| compound | symmetry | system | lab value | functional | remark | result |
|---|---|---|---|---|---|---|
| SrCu$_{2}$Te$_{2}$ | I4/mmm | -2.4% uniaxial strain along [100] | - | PBEsol | without LO-TO splitting | highest-frequency Γ mode without LO–TO splitting 150 1/cm |
| Cs₂PoBrCl₅ | #107 | - | - | r2SCAN | - | wavenumber of the lowest-lying optical phonon at the Brillouin zone centre (negative if imaginary) 34.42 1/cm; ⟨ε$_{∞}$⟩ 3.109; mean long-wavelength refractive index 1.763; birefringence (n$_{e}$ − n$_{o}$) 0.038 |
| SrLa2O4 | C2/m | - | - | rVV10 | - | wavenumber of the lowest-lying optical phonon at the Brillouin zone centre (negative if imaginary) 34.03 1/cm |
| TiClI3 | P63mc | at 6 GPa | - | HSE06+D3 | - | theoretical smallest direct gap 2.014 eV |
| chalcopyrite zinc silicon diphosphide | - | +1% biaxial strain in the (001) plane | - | r2SCAN | - | perpendicular strain ε$_{⊥}$ along the (001) normal -0.913 % |
| Heusler TiCu$_{2}$Al | - | - | - | PET-OMat-S (machine-learned potential) | without LO-TO splitting | highest-frequency Γ mode without LO–TO splitting 282 1/cm |
| scandium monogermanide (ScGe) | Cmcm | - | - | TM | - | DOS within ~0.2 eV of E$_{F}$ 0.476 states/eV per atom; mean carrier speed at the Fermi energy 4.730 10⁵ m/s |
| Al$_{4}$PN$_{2}$Sb | P-4m2 | - | - | LDA | - | wavenumber of the lowest-lying optical phonon at the Brillouin zone centre (negative if imaginary) 81.05 1/cm |
| α-BFO | - | -1.5% uniaxial strain along [0001] | BiFeO3 (perovskite): saturation moment per atom 0.01 μB (in a saturating field, 5 K, weak ferromagnetism of canted antiferromagnet, epitaxial film, SQUID magnetometry) | HSE06 | - | magnetization M 0.00 Bohr magnetons per atom |
| HfO2 | Pca21 | - | HfO2 (P21/c): volume 11.53 Å³/atom (diffraction) | vdW-DF | - | volume 11.7 Å3/atom |
| KCoO$_{2}$ | P4/nmm | - | - | PBEsol | not the ground state; doubtful: two programs disagree under PBEsol | wavenumber of the lowest-lying optical phonon at the Brillouin zone centre (negative if imaginary) 96.92 1/cm |
| BaSrZnGa | R3m | - | - | LDA | - | formation energy -0.25 eV per atom |
| La$_{6}$Sb$_{3}$Se$_{2}$S | C2/m | -3% uniaxial strain along [010] | - | PBEsol | - | volume 29.4 Å3/atom |
| Ta$_{2}$NbSi$_{6}$ | C222 | - | - | LDA | - | volume 14.1 Å3/atom |
| CaY2P | R-3m | - | - | PBEsol | - | elastic stiffness c13 19.02 GPa; elastic stiffness c33 71.35 GPa; elastic stiffness c44 11.11 GPa; directionally averaged bare plasma frequency 2.394 eV; Drude plasma frequency for light polarized in the basal plane 2.615 eV; c-axis Drude plasma frequency 1.874 eV |
| InAu$_{2}$Sb | Pm | - | - | r2SCAN+SOC | - | formation energy -0.13 eV per atom |
| Hf$_{2}$ZrSnSe$_{4}$S$_{4}$ | C2/m | - | - | SOGGA | doubtful: it includes the strain energy of another functional's geometry | ΔE$_{mix}$ vs. C2/m Hf$_{2}$ZrSnSe$_{8}$ and C2/m Hf$_{2}$ZrSnS$_{8}$ 8.199 meV/atom |
| GaAlPN | P3m1 | - | - | HISS+SOC | doubtful: the gap is so narrow that the bands may be crossed or inverted | theoretical smallest direct gap 0.015 eV |
| Ni5In | P-62m | - | - | SevenNet-0 (machine-learned potential) | without LO-TO splitting | highest-frequency Γ mode without LO–TO splitting 275 1/cm |
| B$_{2}$AsSb | R3m | +3% uniaxial strain along [1-100] | - | LDA | - | volume 15.6 Å3/atom |
| Mo$_{5}$W | Cmmm | - | - | PET-OMat-S (machine-learned potential) | - | formation energy 0.00 eV per atom |
| Hf$_{3}$InB | Pm-3m | - | - | LDA | - | volume 18.4 Å3/atom |
| RbNa$_{2}$P | Fm-3m | - | - | DD-RSH-CAM | - | theoretical smallest direct gap 1.652 eV |
| magnesium metagermanate (MgGeO$_{3}$) | R32 | - | MgGeO3 (ilmenite, R-3): bulk modulus 195 GPa | PBEsol | - | bulk modulus 183 GPa |